Os [P63/mmc], -2% uniaxial strain along [11-20] by PET-OMat-S (machine-learned potential) (remark: without LO-TO splitting) => maximum zone-center phonon frequency (no LO-TO splitting) 206 1/cm
CrW₂O₉ [#65] by PET-OMat-S (machine-learned potential) (remark: without LO-TO splitting) => maximum zone-center phonon frequency (no LO-TO splitting) 872 1/cm
Sr6N2BiP [Fm-3m] by PET-OMAD-S (machine-learned potential) (remark: without LO-TO splitting) => maximum zone-center phonon frequency (no LO-TO splitting) 429 1/cm
HfSiC2 [P63mc], +0.5% biaxial strain in the (0001) plane by PBE (remark: without LO-TO splitting) => maximum zone-center phonon frequency (no LO-TO splitting) 797 1/cm
sulvanite-type TaCu₃Se₄, uniaxial strain ∥ [111]: +2.4% by r2SCAN+D3(BJ) (remark: without LO-TO splitting) => maximum zone-center phonon frequency (no LO-TO splitting) 281 1/cm
Cu₃IrNb₄ [#123] by MACE-MPA-0 (machine-learned potential) (remark: without LO-TO splitting) => maximum zone-center phonon frequency (no LO-TO splitting) 224 1/cm
tetragonal SiS₂ by PET-OMat-S+D3(BJ) (machine-learned potential) (remark: without LO-TO splitting) => maximum zone-center phonon frequency (no LO-TO splitting) 543 1/cm; vs experiment: SiS2 (bulk chain structure of edge-sharing tetrahedra, Ibam): highest zone-centre phonon 630 cm⁻¹ (Raman)
NbSi₂C₂Sn [#156] by PET-OMat-S (machine-learned potential) (remark: without LO-TO splitting) => maximum zone-center phonon frequency (no LO-TO splitting) 862 1/cm
RbSr2AsI2 [P-6m2] by PET-OMAD-S (machine-learned potential) (remark: without LO-TO splitting) => maximum zone-center phonon frequency (no LO-TO splitting) 180 1/cm
SnGeSe₂, two-dimensional (2D) nanosheet, uniaxial strain of +3.2% in the sheet plane, transverse to the shortest primitive vector by CHGNet 0.3.0 (machine-learned potential) (remark: without LO-TO splitting) => maximum zone-center phonon frequency (no LO-TO splitting) 169 1/cm
Re2Al [I4/mmm] by PBEsol (remark: without LO-TO splitting) => maximum zone-center phonon frequency (no LO-TO splitting) 349 1/cm
MoWSi₄ [#65], +3% (100) biaxial strain, out-of-plane dimension fixed by PET-OMAD-S (machine-learned potential) (remark: without LO-TO splitting) => maximum zone-center phonon frequency (no LO-TO splitting) 376 1/cm
C [#227], biaxially strained by -1% in the (111) plane by PBEsol (remark: without LO-TO splitting) => maximum zone-center phonon frequency (no LO-TO splitting) 1341 1/cm; vs experiment: unstrained C (diamond, Fd-3m): highest zone-centre phonon 1332.3 cm⁻¹ (triply degenerate, only first-order mode, Raman)
LuBiAl2O6 [Fm-3m] by PBEsol (remark: without LO-TO splitting) => maximum zone-center phonon frequency (no LO-TO splitting) 848 1/cm
SiGe2C [P-4m2], +1.5% uniaxial strain along [100] by PBEsol (remark: without LO-TO splitting) => maximum zone-center phonon frequency (no LO-TO splitting) 570 1/cm
Ga₂S₃ [#167] by PBE (remark: doubtful; without LO-TO splitting) => maximum zone-center phonon frequency (no LO-TO splitting) 353 1/cm; vs experiment: Ga2S3 (Cc): highest zone-centre phonon 411 cm⁻¹ (powder, infrared spectroscopy)
B11 TiAg [P4/nmm], -0.75% uniaxial strain along [100] by PBEsol (remark: without LO-TO splitting) => maximum zone-center phonon frequency (no LO-TO splitting) 301 1/cm
GaIn₂P₂Sb [#156] by PBEsol (remark: without LO-TO splitting) => maximum zone-center phonon frequency (no LO-TO splitting) 342 1/cm
PtCo₂Fe₃ [#123] by PET-OMat-S (machine-learned potential) (remark: without LO-TO splitting) => maximum zone-center phonon frequency (no LO-TO splitting) 260 1/cm
CoMo [#123] by PBE (remark: without LO-TO splitting) => maximum zone-center phonon frequency (no LO-TO splitting) 230 1/cm
Ca2Zn2S3Se [P3m1] by PET-MAD-S 1.6+D3(BJ) (machine-learned potential) (remark: without LO-TO splitting) => maximum zone-center phonon frequency (no LO-TO splitting) 358 1/cm
Ge₂SSe [#59] by MACE-MPA-0 (machine-learned potential) (remark: without LO-TO splitting) => maximum zone-center phonon frequency (no LO-TO splitting) 227 1/cm
Ga₂Fe₃Mo₃ [#166] by MACE-MPA-0 (machine-learned potential) (remark: without LO-TO splitting) => maximum zone-center phonon frequency (no LO-TO splitting) 224 1/cm
Ga5AlN6 [R3] by MACE-MPA-0 (machine-learned potential) (remark: without LO-TO splitting) => maximum zone-center phonon frequency (no LO-TO splitting) 671 1/cm
B1 LiCl, biaxially strained by +2% in the (001) plane by r2SCAN (remark: doubtful; without LO-TO splitting) => maximum zone-center phonon frequency (no LO-TO splitting) 223 1/cm; vs experiment: LiCl (Fm-3m): highest zone-centre phonon 201 cm⁻¹ (film, far-infrared transmission)
MoRu [P-6m2] by PBE (remark: without LO-TO splitting) => maximum zone-center phonon frequency (no LO-TO splitting) 147 1/cm
Cs2AgAsBr6 [P4/mmm] by PET-MAD-S 1.6 (machine-learned potential) (remark: without LO-TO splitting) => maximum zone-center phonon frequency (no LO-TO splitting) 168 1/cm
MoS₂, two-dimensional (2D) nanosheet, uniaxial strain of +1.6% in the sheet plane, transverse to the shortest primitive vector by non-SCC DFTB+LJ (tight binding) (remark: without LO-TO splitting) => maximum zone-center phonon frequency (no LO-TO splitting) 722 1/cm
MnHfIn₂Si₂ [#164] by SevenNet-0 (machine-learned potential) (remark: without LO-TO splitting) => maximum zone-center phonon frequency (no LO-TO splitting) 175 1/cm
NbSiC₂ [#186] by optB88-vdW (remark: without LO-TO splitting) => maximum zone-center phonon frequency (no LO-TO splitting) 697 1/cm
rutile TiO₂, biaxially strained by -3% in the (001) plane by PBEsol (remark: without LO-TO splitting) => maximum zone-center phonon frequency (no LO-TO splitting) 852 1/cm; vs experiment: unstrained TiO2 (rutile, P42/mnm): highest zone-centre phonon 826 cm⁻¹ (single crystal, B2g mode)
HgCdSSe [#160], under uniaxial strain of -1.5% in the [0001] direction, other dimensions fixed by PBEsol (remark: without LO-TO splitting) => maximum zone-center phonon frequency (no LO-TO splitting) 265 1/cm